Simulation summary

Y2Mn2O7 in Fd-3m by HSE06 => magnetic moment 0.55 μB per atom; vs experimental value: saturation moment per atom = 0.4818 μB (powder, 5 K, magnetization versus field)
Li2ZnSnSe4 in #82 by r2SCAN+rVV10 => formation energy from the elements -0.94 eV atom⁻¹
Sn3Ge5S12 in P21, (10-1) surface by r²SCAN => surface energy σ 0.04 J/m^2
Cs2TcO3F3 in #186 by r²SCAN => magnetic moment 0.00 μB per atom
ordered Mg0.25Cd0.75Te in #38 by r2SCAN+rVV10 => bulk modulus K 42 GPa
Ta15NbW16O87Te in #8 by HSE06 => calculated E_g^SOC 2.04 eV
Cu8Cd7PdAl8S24 in #8 by r2SCANh => magnetic moment 0.00 μB per atom
LaRu2SbN in #63 by r²SCAN => elastic shear modulus 57 GPa, elastic modulus (E) 152 GPa